TiW2NbSi4 (Pmm2, No. 25) | DFT-r2SCAN | unit-cell edge length a 3.120 Å | unit-cell parameter b 7.944 Å | unit-cell edge length c 4.817 Å | density 8.635 g/cm^3 | mean nearest-neighbour distance 2.592 Å | minimum distance from W to its nearest neighbors 2.565 Å
wurtzite AlP (P63mc) | MACE-MPA-0 (machine-learned potential) | cell volume per atom 20.8 Å³ per atom
Ag4ClI3 (P3m1, No. 156), uniaxial [11-20] strain of +1% | DFT (LDA) | cell volume per atom 28.0 Å³ per atom
NbO (niobium(II) oxide) (Pm-3m, No. 221) | DFT-r2SCAN | unit-cell edge length a 4.218 Å | density 7.229 g/cm^3 | mean nearest-neighbour distance 2.109 Å; vs expt.: a = 4.21 Å (X-ray diffraction), density = 7.3 g/cm³ (X-ray)
In2Ga2P3Bi (Cm, No. 8) | PET-OMat-S (machine-learned potential) | G_VRH 26.35 GPa | VRH-averaged elastic modulus E 67.68 GPa
InBAlN3 (P3m1, No. 156) | DFT-PBEsol | density 5.130 g/cm^3 | mean nearest-neighbour distance 1.765 Å | unit-cell edge length a 3.078 Å | unit-cell edge length c 15.36 Å | mean bond length between the B site and its 4 nearest neighbours 1.760 Å
PtAu (R-3m) | PET-OMAD-S (machine-learned potential) | G_VRH 38.55 GPa | VRH-averaged elastic modulus E 109.2 GPa | elastic stiffness c11 321.4 GPa | elastic stiffness c12 189.2 GPa | elastic stiffness c13 173.6 GPa | elastic stiffness c33 263.6 GPa
Ga4PAs3 (R3m, No. 160) | DFT (LDA) | theoretical energy band gap 0.73 eV; vs expt.: Ga4PAs3 (alloy, F-43m): band gap = 1.72 eV (film, photoluminescence)
Ga3Al3NSb5 (P3m1, No. 156) | DFT-PBE | cell volume per atom 27.4 Å³ per atom
PtCu (Pm-3m) | DFT-PBE | cell volume per atom 13.9 Å³ per atom
Si3C2Ge (P3m1, No. 156), under an applied pressure of 6 GPa | GFN1-xTB (tight binding) | theoretical energy band gap 0.00 eV
Ag9InSnBi (P3m1), +1% biaxial strain in the (0001) plane | DFT-PBE | cell volume per atom 20.1 Å³ per atom
LaFe2AsN (Cmcm, No. 63), +1% biaxial strain parallel to (100) | MACE-MPA-0 (machine-learned potential) | strain-induced change in total energy 1.119 meV atom⁻¹ | mean in-plane stress σ∥ (positive = tensile) 1.160 GPa
SrCdOsO4 (I4mm) | DFT-PBEsol | density of states within about 0.2 eV of the Fermi energy 0.378 states/eV per atom
ilmenite magnesium metatitanate, (0001) plane strained biaxially by +2%, remaining dimensions unchanged | rigid-ion Morse (force field) | strain-induced change in total energy 11.39 meV atom⁻¹ | mean in-plane stress σ∥ (positive = tensile) 8.253 GPa
TiWZrC2 (R3m, No. 160) | SCAN | density of states within about 0.2 eV of the Fermi energy 0.297 states/eV per atom
MoSSe (P-6m2, No. 187), +2% biaxial strain parallel to (0001) | PET-OMAD-S+D3(BJ) (machine-learned potential) | strain-induced change in total energy 11.00 meV atom⁻¹ | mean in-plane stress σ∥ (positive = tensile) 4.893 GPa
Sr2ZrNbO6 (P4/mmm, No. 123) | SevenNet-l3i5 (machine-learned potential) (remark: without LO-TO splitting) | highest phonon wavenumber at q = 0 (without LO–TO splitting) 735 cm⁻¹
Y2ScInN4 (I4/mmm, No. 139) | DFT-PBE | theoretical energy band gap 0.49 eV
GeSiCSn (P3m1, No. 156) | LDA+SOC | density of states within about 0.2 eV of the Fermi energy 0.227 states/eV per atom
Cd3MgSn2O8 (Pm), +2% biaxial strain in the (100) plane, other dimensions held | DFT-PBEsol (remark: doubtful) | hole effective mass mh* harmonically averaged over directions 3.734 m0 | strain-induced change in total energy 8.836 meV atom⁻¹
Cd2SSe (Cm, No. 8), Cm chemical order, 56% hetero-pairs | PET-OMAD-S (machine-learned potential) | ΔE relative to the Cm ordered structure (44% unlike pairs) -1.454 meV atom⁻¹
Be2Zn3S3Se2 (R3m, No. 160) | DFT-PBEsol | effective mass of electrons 0.21 m0
Pt2Si (P-62m), +2.4% uniaxial strain along [0001] | DFT-PBE | density of states within about 0.2 eV of the Fermi energy 0.217 states/eV per atom | strain-induced change in total energy 2.527 meV atom⁻¹ | uniaxial normal stress (compression negative) 2.496 GPa